DFT results

| crystal | symmetry | case | functional | remark | result | observed |
|---|---|---|---|---|---|---|
| rhombohedral ordered LiTa0.5Nb0.5O3 | #148 | - | GGA-PBEsol | doubtful | lowest optical phonon frequency at Γ (imaginary shown as negative) -81.14 cm^-1 | - |
| AgSnSe2 | R-3m | neutral Ag-on-Sn antisite, 28-atom cell | WC | - | electronic DOS in a window of about ±0.4 eV centered on the Fermi energy 0.381 states/eV per atom | - |
| AlInO3 | P63/mmc | - | GGA-PBEsol | - | computed max. energy gap near E_F 2.285 eV; computed electronic gap between occupied and empty levels 2.285 eV | - |
| orthorhombic Au2O3 (gold(III) oxide) | #43 | neutral hydrogen interstitial (H(i)), supercell of 30 atoms, under gold-rich conditions | PET-OMAD-S+D3(BJ) (machine-learned potential) | - | formation energy E_f -0.96 eV | - |
| half-Heusler VFeSb | - | (110)-oriented surface, 10.1 Å thick layer | PET-OMat-S (machine-learned potential) | - | γ_surf 1.61 J/m² | - |
| hexagonal ThAg2 | #191 | (11-20)-oriented surface, 12.0 Å thick layer | GGA-PBEsol | - | WF 3.85 eV | - |
| Al2InF9 | P-3m1 | - | GGA-PBEsol | - | mean atomic volume 13.6 Å3/atom | - |
| tetragonal HfCrFe2 | #123 | zirconium at the hafnium position (Zr(Hf)), x_Zr = 25% | GGA-PBEsol | - | electronic DOS in a window of about ±0.4 eV centered on the Fermi energy 1.216 states/eV per atom | - |
| orthorhombic In3P2As | #25 | neutral arsenic interstitial (As(i)), 24-atom supercell, elemental reference states | LDA | doubtful: it includes the strain energy of another functional's geometry | formation energy E_f 2.44 eV | - |
| tetragonal WGeSi | #107 | manganese at the tungsten position (Mn(W)), site fraction 1/9 | GGA-PBE | - | unit-cell parameter a 3.276 angstrom; lattice parameter c 8.057 angstrom; mean distance between the dopant and its 10 nearest neighbours 2.648 angstrom; relative change in mean atomic volume -0.896 % | - |
| zinc-blende copper(I) chloride | #216 | (110)-oriented surface, 11.5 Å thick layer | LDA | doubtful: it includes the strain energy of another functional's geometry | γ_surf 0.20 J/m² | - |
| orthorhombic ordered YAl0.5In0.5N2 | #25 | - | GGA-PBEsol | doubtful: the cell and its end members may not have kept one structure | ΔE_mix vs. Pmmm Y3InN4 and Pmmm Al3InN4 95.84 meV atom⁻¹ | - |
| TiRe | Cmmm | - | PET-OMAD-S (machine-learned potential) | - | mean atomic volume 14.8 Å3/atom | TiRe (Pm-3m): volume 15.16 Å³/atom (diffraction) |
| FeB-type hafnium monosilicide | - | (100)-oriented surface, 13.7 Å thick layer | LDA | - | computed bandgap energy 0.00 eV | - |
| rhombohedral HfNbCN | #160 | neutral boron interstitial (B(i)), simulation box of 28 atoms | LAK | - | electronic DOS in a window of about ±0.4 eV centered on the Fermi energy 0.299 states/eV per atom | - |
| monoclinic ordered TiCl1.5Br1.5 | #6 | - | HSEsol | - | highest spin moment of any atom 0.000 μB | - |